Crystal	Symmetry	Method	Mean atomic volume [Å³ per atom]	observed
Nb-W-Mo compound NbWMo2	P4/mmm	MACE-MPA-0 (machine-learned potential)	16	-
Au2AlBSe4	I-4	DFT-LDA	21	-
MoNi5	Cmmm	SevenNet-0 (machine-learned potential)	12	-
Rb2NaAgTiSe4	C222	PET-MAD-S 1.6+D3(BJ) (machine-learned potential)	30	-
potassium barium oxide K2BaO2	P-3m1	MACE-MPA-0 (machine-learned potential)	23	-
vanadium tungsten carbide V2WC2	R3m	r²SCAN	11	-
rock-salt SnSe	Fm-3m	PET-OMAD-S (machine-learned potential)	26	volume = 27.27 Å³/atom (diffraction)
MgHgS2	Cm	GGA-PBEsol	22	-